SSe2TeZr2 [#156], on the lattice of Sn2SSe2Te
functional: r2SCAN+rVV10
remark: doubtful: the gap is so narrow that the bands may be crossed or inverted
theoretical VBM–CBM gap: 0.04 eV

Au2Al2SeS3 [C2]
functional: optB88-vdW
theoretical VBM–CBM gap: 1.42 eV

Zr3Pd [Pm-3n]
functional: rSCAN
theoretical VBM–CBM gap: 0.00 eV

AgGaGeSe4 [I-4]
functional: vdW-DF-cx
theoretical VBM–CBM gap: 1.17 eV
observed: AgGaGeSe4 (tetragonal): band gap 2.27 eV

Se8Sn3Zn5 [#166]
functional: sX-LDA
theoretical VBM–CBM gap: 0.00 eV

IrMo4Nb2Pt [#47]
functional: DFT-HSE06
theoretical VBM–CBM gap: 0.00 eV

CuAu-ordered InGaSb2 [P-4m2]
functional: PBE0-1/3
theoretical VBM–CBM gap: 1.33 eV
observed: Ga0.5In0.5Sb (alloy, F-43m): band gap 0.34 eV

Ag6S2Se [I4/mmm]
functional: HISS
theoretical VBM–CBM gap: 0.00 eV

S5SeV3 [#156], on the lattice of Mo3S5Se
functional: HSE06+D3(BJ)
remark: doubtful
theoretical VBM–CBM gap: 0.20 eV

anhydrite (CaSO4) [Cmcm], +0.8% uniaxial strain along [100]
functional: MS2
theoretical VBM–CBM gap: 6.58 eV

NaSbSe3 [#12], on the lattice of NaPSe3
functional: HISS+SOC
theoretical VBM–CBM gap: 1.74 eV

K2PtSe2 [#71], +1.5% shear strain between [100] and [010]
functional: HLE16
theoretical VBM–CBM gap: 1.31 eV

Mo3Nb5 [#65]
functional: DFT-HSE06
theoretical VBM–CBM gap: 0.00 eV

TaTi2N3 [P63mc]
functional: DFT-HSE06
theoretical VBM–CBM gap: 0.00 eV

Ca3MgO4 [#65]
functional: DD-r2SCANH
theoretical VBM–CBM gap: 7.07 eV

Ag4InSb4Sn3 [#6]
functional: SG4
theoretical VBM–CBM gap: 0.00 eV

gallium monoxide (GaO) [#71]
functional: DFT-r2SCAN
theoretical VBM–CBM gap: 2.41 eV

HgBe3S3Te [R3m]
functional: HISS
theoretical VBM–CBM gap: 0.00 eV

spinel zinc gallate [#227]
functional: SCAN
theoretical VBM–CBM gap: 3.10 eV

LaNiSb2 [#129], -0.5% biaxial strain in the (110) plane
functional: DFT-HSE06
theoretical VBM–CBM gap: 0.00 eV

ScGaAlN3 [I4mm], at 5 GPa
functional: DD-PBE0
theoretical VBM–CBM gap: 1.49 eV

SrZnO2 [R-3m], +2% biaxial strain in the (10-10) plane, other dimensions held
functional: DFT-HSE06
theoretical VBM–CBM gap: 3.75 eV
observed: SrZnO2 (Pnma): band gap 3.95 eV (nanostructure, optical absorption edge)

gallium nitride (GaN) [#36]
functional: DFT-HSE06
theoretical VBM–CBM gap: 3.19 eV
observed: GaN (wurtzite, P63mc): band gap 3.42 eV

BiInNa2Te4 [#10]
functional: MS1
theoretical VBM–CBM gap: 0.26 eV

GaNaSTe [#164], on the lattice of InGaSTe
functional: HISS+SOC
theoretical VBM–CBM gap: 0.00 eV

Al3Ga4P7 [#160], on the lattice of Ga4Al3As7
functional: DFT-HSE06
theoretical VBM–CBM gap: 2.12 eV

BK2O4Sc [#82]
functional: DFT-r2SCAN
theoretical VBM–CBM gap: 4.60 eV

HgMgMo2N4 [#164]
functional: DFT-PBEsol
theoretical VBM–CBM gap: 0.00 eV

Si3GeO8 [P1]
functional: DFT-HSE06
theoretical VBM–CBM gap: 6.88 eV

MgO4Y2 [#74]
functional: DD-RSH-CAM
theoretical VBM–CBM gap: 6.65 eV

AgF6KTi [#149]
functional: DFT-PBEsol
theoretical VBM–CBM gap: 2.59 eV

TiAl3 [I4/mmm], on the lattice of CrAl3
functional: DFT-HSE06
theoretical VBM–CBM gap: 0.00 eV
observed: unstrained TiAl3 (phase not stated): band gap 0 eV (metallic, no gap)